With DFT (PBEsol), we obtain for cesium manganese sulfide (Cs2MnS2) (space group Ibam, orthorhombic) (+0.75% strain applied along the [001] axis) an a-axis lattice constant of 7.201 Å, a lattice parameter b of 13.72 Å, a lattice constant c of 6.438 Å, a ρ of 4.019 g cm⁻³, a ⟨dNN⟩ of 2.851 Å and a minimum first-shell distance around Cs of 3.505 Å. Measurements on Cs2MnS2 (Ibam) find a = 7.589, b = 13.781, c = 6.414 Å (diffraction, on the paper's own axes).

With RPBE, we obtain for zirconium hafnium molybdenum silicide (ZrHf2MoSi8) (space group C222, orthorhombic) (cell parameters taken from ZrTi2MoSi8) a computed VBM–CBM gap of 0.0 eV.

Calculations on a sheet of GeSb2Te4 (+1% uniaxial strain along a shortest lattice vector) with DFT (PBE) yield an ionization energy of 5.0 eV.

Calculations on marcasite FeS2 ((001) plane strained biaxially by +1.5%) with HSE06 hybrid DFT yield a computed VBM–CBM gap of 2.0 eV.

Calculations on GeCdZn4O6 (space group R3, rhombohedral) with CHGNet 0.3.0 (machine-learned potential) yield an elastic stiffness c44 of 14.12 GPa, a νH of 0.387, a polycrystalline P-wave velocity of 4.475 km/s, a transverse sound velocity vt of the polycrystalline aggregate of 1.919 km/s and a θD from the mean sound velocity of 272.4 K.

Calculations on CdMgSSe (space group P3m1, trigonal) ((0001) plane strained biaxially by +0.75%) with DFT (PBEsol) yield a computed minimum vertical band gap of 1.592 eV.

With r2SCAN meta-GGA, we obtain for lead zirconium titanium oxide (Pb3ZrTi2O9) (space group Pmm2, orthorhombic) a formation enthalpy of -2.6 eV atom⁻¹.

Calculations on CdZnSeS (space group Pmm2, orthorhombic) ((001) in-plane biaxial strain of -3%, no out-of-plane cell relaxation) with GW (G0W0@PBE) yield a computed VBM–CBM gap of 1.8 eV. Measurements on Cd0.5Zn0.5S0.5Se0.5 (wurtzite, P63mc) find a band gap of 2.43 eV (film, 300 K, optical transmission).

Calculations on intermetallic YFe2Al3 (space group P6/mmm, hexagonal) with DFT (PBE) yield an a-axis lattice constant of 9.073 Å and a lattice constant c of 4.112 Å.

With DFT (PBEsol), we obtain for intermetallic Fe2Ru3Ni3 (space group Pmmm, orthorhombic) (-1.2% strain applied along the [010] axis) a mean atomic volume of 12 Å3/atom.

With r2SCAN meta-GGA, we obtain for CdZnSeTe (space group R3m) (-2.4% biaxial strain in the (10-10) plane) a mean atomic volume of 28 Å3/atom.

Calculations on cadmium zinc telluride (Cd2ZnTe3) (space group I-4m2, tetragonal) (-3% strain applied along the [001] axis) with DFT-LDA yield a computed minimum vertical band gap of 0.839 eV.

Calculations on cesium rubidium chloride (CsRbCl2) (space group P4/mmm, tetragonal) ((001) in-plane biaxial strain of +2%, no out-of-plane cell relaxation) with DFT (PBE) yield a low-frequency dielectric constant of 12.

Calculations on iridium cobalt nickel silicide (IrCo2NiSi8) (space group P4/mmm, tetragonal) (P = 4 GPa) with DFT-LDA yield a N(E) within ~0.4 eV of EF of 0.284 states/eV per atom.

Calculations on SmScFe4Si4 (space group Pma2) with DFT (PBE) yield an a-axis lattice constant of 5.116 Å, a lattice parameter b of 7.198 Å and a lattice constant c of 7.666 Å.

Calculations on Ta2Nb2V2C5N (space group Pm) with PET-OMat-S (machine-learned potential) yield a mean atomic volume of 11 Å3/atom.

Calculations on copper gallium oxide (CuGaO2) (space group P3m1, trigonal) with DFT (PBE) yield a mean atomic volume of 13 Å3/atom. Experiment gives CuGaO2 (R-3m) a volume of 11.32 Å³/atom (diffraction).

Calculations on strontium magnesium telluride (SrMgTe4) (space group P2_1/c, monoclinic) with PBE0@PBE yield a computed VBM–CBM gap of 2.7 eV.

Calculations on Sm-type Li with r2SCAN meta-GGA yield a mean atomic volume of 20 Å3/atom. When it is measured, the volume is 21.06 Å³/atom (20 K, diffraction).

Calculations on Pt5AgCu3Al3 (space group P2/m) (-3% biaxial strain in the (100) plane, other dimensions held) with DFT (PBEsol) yield a ⟨dNN⟩ of 2.565 Å, a minimum first-shell distance around Ag of 2.558 Å and a maximum distance from Ag to its first-shell neighbors of 2.779 Å.

With DFT (PBEsol), we obtain for ferroelectric orthorhombic HfO2 ((001) plane strained biaxially by -3.6%) a mean atomic volume of 10 Å3/atom. In the lab, unstrained HfO2 (P21/c) shows a volume of 11.53 Å³/atom (diffraction).

With DFT (PBE), we obtain for NiO (space group R-3m) (+1.8% shear strain between [11-20] and [1-100]) a maximum phonon frequency at Γ (simulation cell) of 428.8 1/cm, a highest spin magnetic moment among all atomic sites of 1.349 Bohr magnetons, a strain energy of 0.694 meV atom⁻¹ and a shear stress σs of 1.367 GPa. Experiment gives unstrained NiO (rhombohedral, R-3m) an ordered moment of 2 μB (for Ni, neutron diffraction).

Calculations on Mg2MnSe3 (space group C2/m) with DFT-LDA yield a directional harmonic mean hole mass ⟨1/mh*⟩⁻¹ of 0.473 m_0 and a highest spin magnetic moment among all atomic sites of 4.576 Bohr magnetons.

Calculations on Fe5W3 (space group Im-3m) with EAM (force field) yield a mean atomic volume of 13 Å3/atom.